Computed values

formula & space group & system & experiment & method & remark & result \\
\hline
Zr2CN & R-3m & - & - & GGA-PBEsol & - & density 7.037 g/cm³; mean distance to the nearest neighbour 2.305 Å; lattice constant a 3.264 Å; lattice constant c 15.99 Å; shortest distance from Zr to another atom 2.303 Å \\
Al1 As1 Bi1 Ga1 & Pmm2 & +2% uniaxial strain along [001], other dimensions held & - & r²SCAN & - & energy relative to the unstrained cell 2.840 meV/atom; uniaxial stress, positive in tension 1.727 GPa \\
Na1 Nb1 O3 & Amm2 & -3% uniaxial strain along [010], other dimensions held & unstrained Na1 Nb1 O3 (Pbcm): band gap 3.4 eV (photoconductivity) & HSE06@PBE & - & theoretical band gap 3.88 eV \\
WTiO4 & Pmmm & +3% biaxial strain in the (100) plane, other dimensions held & - & vdW-DF2 & - & density of states within about 0.4 eV of the Fermi level 0.544 states/eV per atom; energy relative to the unstrained cell 29.89 meV/atom; mean in-plane stress, positive in tension 12.74 GPa \\
Sc2HfSiO7 & Cm & - & - & GGA-PBE & - & hole mass (harmonic mean over directions) 3.158 m_e \\
Ge1 Si1 & P3m1 & - & Si0.5Ge0.5 (alloy, amorphous): optical gap 1.43 eV (film, hydrogenated a-Si,Ge:H, about 50 at.% Ge, magnetron sputtered, Tauc plot) & GGA-PBEsol & - & theoretical band gap 0.30 eV \\
Al3 As2 Ga2 P3 & R3m & - & - & GGA-PBEsol & - & mean electron mass 0.34 m_e \\
In1 P1 & - & - & volume 25.03 Å³/atom (diffraction) & PBE+SOC & - & volume 26.4 Å³/atom \\
wurtzite CdS & P6$_3$mc & -2.4% biaxial strain in the (0001) plane, other dimensions held & - & Stillinger-Weber (force field) & - & energy relative to the unstrained cell 14.22 meV/atom; mean in-plane stress, positive in tension -3.996 GPa \\
Hf1 O8 Sn3 & P-42m & at 6 GPa & - & r²SCAN & - & change in volume -3.177 % \\
Mo1 N4 Ta1 W2 & P3m1 & - & - & GGA-PBEsol & - & density of states within about 0.2 eV of the Fermi level 0.324 states/eV per atom \\
In4TeSeS2 & P3m1 & - & - & PBE+D3(BJ) & - & bulk modulus 29 GPa \\
Hf1 N2 Ti1 & P4/mmm & - & - & GGA-PBE & - & elastic Debye temperature 628.5 K \\
3C-SiC & F-43m & +0.75% biaxial strain in the (110) plane & - & GGA-PBE & - & energy relative to the unstrained cell 1.888 meV/atom; mean in-plane stress, positive in tension 3.994 GPa \\
C7 Ta5 W2 & R-3m & +1% uniaxial strain along [1-100] & - & GGA-PBE & - & theoretical band gap 0.00 eV \\
Al5 Ge1 Sn2 & P3m1 & - & - & optB88-vdW & doubtful: it includes the strain energy of another functional's geometry & energy of formation 0.12 eV/atom \\
Mn9 O16 V3 & C2 & - & - & r²SCAN & - & theoretical gap between filled and empty bands at the mesh's k-points, which can be wider than the band gap (0 if under 0.1 eV) 0.00 eV \\
Mo1 Si6 W2 & C222 & +2.4% uniaxial strain along [100] & - & GGA-PBE & - & energy relative to the unstrained cell 8.416 meV/atom; uniaxial stress, positive in tension 8.112 GPa \\
Ag1 B1 Si1 & P6$_3$/mmc & at 7.5 GPa & - & GGA-PBEsol & - & volume 12.9 Å³/atom \\
Bi1 Ge1 Sb1 Se4 & R3m & - & - & optB88-vdW & doubtful & density of states within about 0.2 eV of the Fermi level 0.196 states/eV per atom \\
rock-salt PbTe & Fm-3m & - & band gap 0.32 eV (298 K) & GW (G0W0@LDA) & - & theoretical band gap 1.06 eV \\
Cd2 Mg1 Se8 Zn5 & P3m1 & - & - & HSEsol & - & theoretical band gap 1.78 eV \\
Ge1 Pd1 Ti1 & P-62m & - & a = 6.603, c = 3.7 Å (X-ray diffraction) & GGA-PBEsol & - & lattice constant a 6.558 Å; lattice constant c 3.685 Å; density 8.237 g/cm³; mean distance to the nearest neighbour 2.550 Å; shortest distance from Ti to its first shell of neighbours 2.703 Å; longest distance from Ti to its first shell of neighbours 3.000 Å \\
Al3 As5 Ga2 & I-4m2 & - & - & r²SCAN+D3(BJ) & - & hole mass (harmonic mean over directions) 0.216 m_e \\